First-principles data

Ca2MnWO6 (space group P21/c, no. 14) by HSE06 (remark: not the ground state) => calculated maximum bandgap in the neighbourhood of the Fermi energy 2.622 eV, calculated electronic gap between occupied and empty levels 2.622 eV, maximum site-projected spin moment 4.400 μB [observed: ordered moment 4.91 μB (for Mn, 1.9 K, neutron powder diffraction)]
cadmium zinc tin oxide CdZn<sub>3</sub>SnO<sub>6</sub> (space group R3m), neutral antisite Cd on the Zn sublattice (site 3 of 3), 33 atoms/cell by HSE06 => calculated maximum bandgap in the neighbourhood of the Fermi energy 0.600 eV, calculated electronic gap between occupied and empty levels 0.600 eV
barium antimonide Ba<sub>5</sub>Sb<sub>4</sub> (space group P2<sub>1</sub>/c), Pb replacing Sb (7-fold site), substituted fraction x = 1/16 by DSH => calculated maximum bandgap in the neighbourhood of the Fermi energy 0.760 eV, calculated electronic gap between occupied and empty levels 0.760 eV, net spin magnetisation per cell 1 μB
strontium tantalum oxide SrTa<sub>4</sub>O<sub>11</sub> (space group P6<sub>3</sub>22), Sb replacing Ta (site 1 of 2), substituted fraction x = 1/8 by LDA => calculated maximum bandgap in the neighbourhood of the Fermi energy 3.524 eV, calculated electronic gap between occupied and empty levels 3.524 eV
KNaLaNbO<sub>5</sub> (space group P4/nmm), Ta replacing Nb, substituted fraction x = 1/4 by HSE06 => calculated maximum bandgap in the neighbourhood of the Fermi energy 5.106 eV, calculated electronic gap between occupied and empty levels 5.106 eV
lithium strontium copper fluoride LiSrCuF<sub>6</sub> (space group P312), Cl replacing F, substituted fraction x = 1/18 by LDA+U => calculated maximum bandgap in the neighbourhood of the Fermi energy 4.740 eV, calculated electronic gap between occupied and empty levels 0.734 eV
Cu<sub>2</sub>CdGeSe<sub>4</sub> (space group Pc), Li replacing Cd, substituted fraction x = 1/4 by HSE06 => calculated maximum bandgap in the neighbourhood of the Fermi energy 1.150 eV, calculated electronic gap between occupied and empty levels 0.000 eV [observed: undoped Cu2CdGeSe4 (I-42m): band gap 1.29 eV (300 K)]
Rb<sub>4</sub>AuICl<sub>2</sub> (space group P2/m), neutral I vacancy, 32 atoms/cell by r²SCAN+D3(BJ)-ATM => calculated maximum bandgap in the neighbourhood of the Fermi energy 2.894 eV, calculated electronic gap between occupied and empty levels 0.492 eV
InGa<sub>5</sub>P<sub>4</sub>As<sub>2</sub> (space group Pm), Se replacing As (next to 2 Ga and 2 In), substituted fraction x = 1/4 by SCAN+rVV10 => calculated maximum bandgap in the neighbourhood of the Fermi energy 1.109 eV, calculated electronic gap between occupied and empty levels 0.000 eV
sodium chromium chloride Na<sub>3</sub>CrCl<sub>6</sub> (space group P-31c), Br replacing Cl, substituted fraction x = 1/24 by HISS => calculated maximum bandgap in the neighbourhood of the Fermi energy 4.621 eV, calculated electronic gap between occupied and empty levels 4.621 eV, net spin magnetisation per cell 12 μB, maximum site-projected spin moment 2.919 μB
CuBC<sub>4</sub>N<sub>4</sub> (space group P-43m), Ga replacing Cu, substituted fraction x = 1/4 by r2SCAN => calculated maximum bandgap in the neighbourhood of the Fermi energy 2.457 eV, calculated electronic gap between occupied and empty levels 0.000 eV
potassium sodium magnesium phosphide KNaMg<sub>2</sub>P<sub>2</sub> (space group P4mm), Te replacing P (site 2 of 2), substituted fraction x = 1/8 by TPSSh (remark: doubtful: the cells may be in different spin or electronic states, so their differences needn't come from the stated change) => calculated maximum bandgap in the neighbourhood of the Fermi energy 1.721 eV
Cu2CdGeSe2Te2 (space group C2), Si substituting for Ge, 1 in 4 by PBE0 => calculated maximum bandgap in the neighbourhood of the Fermi energy 1.518 eV, calculated electronic gap between occupied and empty levels 1.518 eV
Hf<sub>3</sub>ZrS<sub>5</sub>Te<sub>3</sub> (space group Pm), I replacing Te (next to 2 Hf and 1 Zr), substituted fraction x = 1/6 by HSE12s => calculated maximum bandgap in the neighbourhood of the Fermi energy 0.283 eV, calculated electronic gap between occupied and empty levels 0.000 eV
2H-ScCuO2 (space group P63/mmc), Y substituting for Sc, 1 in 8 by evGW0@PBEsol => calculated maximum bandgap in the neighbourhood of the Fermi energy 3.716 eV, calculated electronic gap between occupied and empty levels 3.716 eV [observed: undoped ScCuO2 (phase not stated): optical gap 3.3 eV]
K<sub>2</sub>Li<sub>2</sub>SeTe (space group P4mm), Bi replacing Te, substituted fraction x = 1/4 by r2SCAN => calculated maximum bandgap in the neighbourhood of the Fermi energy 1.798 eV, calculated electronic gap between occupied and empty levels 0.000 eV
Mg2PN3 (space group Cmc21), Na substituting for Mg, 1 in 16 by r2SCAN => calculated maximum bandgap in the neighbourhood of the Fermi energy 4.205 eV, calculated electronic gap between occupied and empty levels 0.000 eV [observed: undoped Mg2PN3 (Cmc21): band gap 5.3 eV (powder, N K-edge X-ray emission and absorption spectroscopy)]
Cs2La2SSe3 (space group P3m1), Bi substituting for Se (site 3 of 3), 1 in 12 by DD-r²SCANH => calculated maximum bandgap in the neighbourhood of the Fermi energy 1.435 eV, calculated electronic gap between occupied and empty levels 0.000 eV, net spin magnetisation per cell 1 μB, maximum site-projected spin moment 0.371 μB
gallium aluminum arsenide Ga<sub>2</sub>AlAs<sub>3</sub> (space group P2<sub>1</sub>), neutral antisite Ga on the Al sublattice, 72 atoms/cell by PBE0 => calculated maximum bandgap in the neighbourhood of the Fermi energy 2.454 eV, calculated electronic gap between occupied and empty levels 2.454 eV
CuFeCl<sub>3</sub>Br (space group P1), neutral Br vacancy, 24 atoms/cell by PBEsol (remark: doubtful: the result may have an error that comes from the set-up or the analysis) => calculated maximum bandgap in the neighbourhood of the Fermi energy 0.592 eV
HfGe2SiO8 (space group C2/m), neutral O vacancy (next to 2 Ge and 1 Si), 24-atom cell by r²SCAN50 => calculated maximum bandgap in the neighbourhood of the Fermi energy 6.088 eV, calculated electronic gap between occupied and empty levels 6.088 eV
K-Au-Bi compound K<sub>5</sub>AuBi<sub>2</sub> (space group R-3m), Rb replacing K (next to 6 Bi and 8 K), substituted fraction x = 1/20 by r²SCANh => calculated maximum bandgap in the neighbourhood of the Fermi energy 1.143 eV, calculated electronic gap between occupied and empty levels 1.143 eV
chalcopyrite MgSiAs<sub>2</sub>, Sb replacing Si, substituted fraction x = 1/16 by LDA => calculated maximum bandgap in the neighbourhood of the Fermi energy 0.996 eV, calculated electronic gap between occupied and empty levels 0.000 eV [observed: undoped MgSiAs2 (I-42d): band gap 1.83 eV]
VOF<sub>2</sub> (space group Pnn2) by r²SCAN+rVV10 => calculated maximum bandgap in the neighbourhood of the Fermi energy 2.170 eV, calculated electronic gap between occupied and empty levels 1.089 eV
lithium calcium lead chloride Li<sub>2</sub>CaPbCl<sub>6</sub> (space group R3), neutral antisite Pb on the Li sublattice (site 2 of 2), 30 atoms/cell by r2SCAN => calculated maximum bandgap in the neighbourhood of the Fermi energy 2.325 eV, calculated electronic gap between occupied and empty levels 1.088 eV
Gd<sub>2</sub>Ge<sub>2</sub>O<sub>7</sub> (space group P1), neutral Gd vacancy (site 2 of 4), 44 atoms/cell by HISS (remark: doubtful) => calculated maximum bandgap in the neighbourhood of the Fermi energy 2.770 eV, calculated electronic gap between occupied and empty levels 1.162 eV, net spin magnetisation per cell 48 μB, maximum site-projected spin moment 6.949 μB
In<sub>3</sub>Ga<sub>2</sub>P<sub>4</sub>As (space group I-4m2) by PBEsol+D3(BJ) => calculated maximum bandgap in the neighbourhood of the Fermi energy 0.536 eV, calculated electronic gap between occupied and empty levels 0.536 eV
In2GaP3 (space group Pmm2), neutral Ga vacancy, 24-atom cell by HSE06 (remark: doubtful) => calculated maximum bandgap in the neighbourhood of the Fermi energy 1.138 eV
chalcopyrite MgSiP<sub>2</sub>, Ta replacing Mg, substituted fraction x = 1/10 by r²SCANh (remark: doubtful: the moment doesn't fit the electron count, so bands are partly filled on this k-mesh) => calculated maximum bandgap in the neighbourhood of the Fermi energy 1.077 eV, calculated electronic gap between occupied and empty levels 0.000 eV, net spin magnetisation per cell 1.249 μB, maximum site-projected spin moment 0.641 μB [observed: undoped MgSiP2 (I-42d): band gap 2.2 eV]
potassium lead fluoride K<sub>4</sub>PbF<sub>6</sub> (space group R-3c), neutral Cu at an interstitial site, 44 atoms/cell by CAM-B3LYP (remark: doubtful) => calculated maximum bandgap in the neighbourhood of the Fermi energy 4.439 eV
magnesium cobalt vanadium oxide MgCo<sub>2</sub>V<sub>2</sub>O<sub>8</sub> (space group C2/m), Sn replacing vanadium, substituted fraction x = 1/4 by r2SCAN => calculated maximum bandgap in the neighbourhood of the Fermi energy 0.440 eV, calculated electronic gap between occupied and empty levels 0.206 eV
Rb<sub>3</sub>WO<sub>3</sub>F<sub>3</sub> (space group R3), H replacing O, substituted fraction x = 1/9 by r2SCAN => calculated maximum bandgap in the neighbourhood of the Fermi energy 3.539 eV, calculated electronic gap between occupied and empty levels 1.366 eV